First-principles data

| Formula | Symmetry | Case | lab value | Method | Theoretical largest eigenvalue gap in the neighborhood of the Fermi level [eV] | Theoretical HOMO-LUMO energy gap ΔE_HL [eV] |
|---|---|---|---|---|---|---|
| SiO2 | P6322 | - | SiO2 (phase not stated): band gap 9.0 eV (300 K) | rSCAN | 6.137 | 6.137 |
| hexagonal Al1 In2 O6 Sc1 | P6̄m2 | In_Al⁰, periodic cell with 40 atoms | - | GGA-PBEsol | 2.042 | 2.042 |
| wurtzite-stannite copper cadmium germanium sulfide | - | Te_S (site 2 of 3), 1 out of 16 | undoped Cu2CdGeS4 (wurtz-stannite, Pmn21): band gap 2.0 eV (300 K, average or recommended value) | PW91 | 0.294 | 0.286 |
| β-Mn2V2O7 | C2/m | - | band gap 1.75 eV (beta, monoclinic thortveitite-like, powder, UV-vis diffuse reflectance) | r²SCAN | 0.407 | 0.407 |
| rhombohedral Al1 Ga1 O3 | R3c | Ti_Ga, 1 out of 8 | Al1 Ga1 O3 (alloy, R-3c): band gap 6.45 eV (film, XPS energy-loss onset) | GGA-PBE | 3.812 | 0.000 |
| Mg2SSe | Cm | neutral Se vacancy (site 2 of 3), 36-atom cell | - | r²SCAN | 2.261 | 2.261 |
| rhombohedral Mg1 O2 Zn1 | R3̄m | - | Mg0.5Zn0.5O (alloy): band gap 4.5 eV (film) | PBE+D3(BJ) | 2.608 | 2.608 |
| pyrochlore In₂Mn₂O₇ | - | Mnᵢ⁰, periodic cell with 44 atoms | - | revTPSS | 0.392 | 0.000 |